Simulation summary

Calculations on Ta3Ru2IrB3 [Pmma] with PBE yield a magnetization M of 0.00 μB/atom.

With r2SCAN, we obtain for Rb3CaMgSbO6 [C2] a volume per atom of 15.2 Å³/atom.

With r2SCAN, we obtain for scheelite ZrGeO4 a magnetization M of 0.00 μB/atom.

Calculations on Pb2PtI6 [P21/c] with r2SCAN with spin-orbit coupling yield a VB-edge spin splitting Δv from r2SCAN of 0.000 meV, a r2SCAN Rashba coefficient αR at the valence band maximum of 0.00 eV Å, a CB-edge spin splitting Δc from r2SCAN of 0.000 meV, a Rashba coupling strength αR at the bottom of the conduction band in r2SCAN of 0.00 eV Å and a valence-band-edge valley splitting calculated with r²SCAN of 0.000 meV.

Calculations on CsHg2AlS4 [I-42d] with PBE yield a magnetization M of 0.00 μB/atom.

With r2SCAN, we obtain for orthorhombic LuCa2F7 [Cmme] an E_form of -4.24 eV/atom.

Calculations on orthorhombic Pt4CsSb2 [Cmmm] with r2SCAN+rVV10 yield a magnetization M of 0.00 μB/atom.

Calculations on tetragonal IrLi4O4 [I4/m] with r2SCAN yield an E_form of -1.68 eV/atom.

Calculations on trigonal BeO2H2 [P3_1] with HSE06 yield a calculated direct band gap of 7.25 eV.

With r2SCAN, we obtain for rhombohedral Nb2Mn3Ca2O12 [R3] (remark: the magnetic order is undecided) a magnetization M of 0.05 μB/atom.

Calculations on orthorhombic BiLaS3 [Pnma] with HSE06+D3 yield an E_form of -1.43 eV/atom.

Calculations on tetragonal Mn2SrAs2 [I4/mmm] with r2SCAN yield a maximum on-site magnetic moment of 3.88 μB, a saturation magnetization of 0.00 T and a ferromagnetic stabilization energy relative to the lowest competing magnetic order of -445 meV per magnetic atom. Experimentally, Mn2SrAs2 (trigonal CaAl2Si2-type, P-3m1) has an ordered moment of 3.6 μB (for Mn, neutron diffraction).

Calculations on orthorhombic CrYbO3 [Pnma] (valence: 3, double counting: following, kelvin: 600) with PBEsol+DMFT at 600 K with no 4f levels on trivalent Yb, paramagnetic yield a DMFT gap in the paramagnetic phase of 2.6 eV, a largest long-time local moment (z component, paramagnetic DMFT) of 2.9 μB and a largest equal-time local moment along one axis in DMFT of 3.04 μB.

With PBE, we obtain for trigonal Cu2ULiP2 [P-3m1] a ρ of 7.98 g cm⁻³, an energy above the lowest-energy combination of other phases of 19 meV/atom, a crystal binding energy relative to isolated atoms of 4.23 eV/atom and a DOS at EF of 0.37 per eV per atom.

Calculations on tetragonal BiTl2Na [P4/mmm] with PBEsol with the coupling to phonons yield a γ of 12.28 mJ/(mol K²).

With PBE, we obtain for orthorhombic K2S3 [Cmc2_1] a volume per atom of 28.5 Å³/atom. In experiments on K2S3 (Cmc21), the volume is 27.08 Å³/atom (diffraction).